DFT (r2SCAN) gives Sm3Sc3Pd2Au (#189) a cell volume per atom of 24.0 Å³ per atom. DFT-PBE gives La5Sn3 (#140) a cell volume per atom of 32.7 Å³ per atom. DFT-PBEsol predicts that CaRuZnH6 (#216) has a cell volume per atom of 8.5 Å³ per atom. HSE06+D3 predicts that ScInP2S6 (#4) has a cell volume per atom of 20.8 Å³ per atom. r2SCAN+rVV10 gives Bi5NbO8(AsO4)2 (#3) a cell volume per atom of 13.2 Å³ per atom. r2SCAN+rVV10 predicts that KBICl3 (#4) has a cell volume per atom of 28.3 Å³ per atom. vdW-DF-cx gives AcMgI (#164) a cell volume per atom of 39.2 Å³ per atom. DFT (r2SCAN) predicts that ordered Ba0.2Sr0.8O (#87) has a cell volume per atom of 18.0 Å³ per atom. DFT (r2SCAN) predicts that SiNF (Pca21) has a cell volume per atom of 12.0 Å³ per atom. r2SCAN+rVV10 predicts that CsAcBe4N4 (#125) has a cell volume per atom of 14.2 Å³ per atom. HSE06+D3 gives Tl2AlSe2Br (#67) a cell volume per atom of 30.1 Å³ per atom. In the lab, Mg3Au (P63/mmc) shows a volume of 19.72 Å³/atom (diffraction). DFT (r2SCAN) predicts that Mg3Au (#194) has a cell volume per atom of 20.0 Å³ per atom.